First-principles data

DFT-PBEsol run on rock-salt NbN, at the lattice parameters of HfN finished: mean magnitude of the group velocity on the Fermi surface = 8.214 10⁵ m/s, Hill-averaged shear modulus G_H = 107.2 GPa, E_VRH = 279.4 GPa, elastic constant C11 = 486.3 GPa, elastic constant C12 = 111.8 GPa, elastic constant C44 = 72.49 GPa; vs experiment: unstrained NbN (Fm-3m): shear modulus 165 GPa (Voigt average of elastic constants measured by neutron scattering), C11 608 GPa (295 K, neutron scattering), C12 134 GPa (295 K, neutron scattering), C44 117 GPa (295 K, neutron scattering); unstrained NbN (cubic, Fm-3m): Young's modulus 360 GPa (298 K)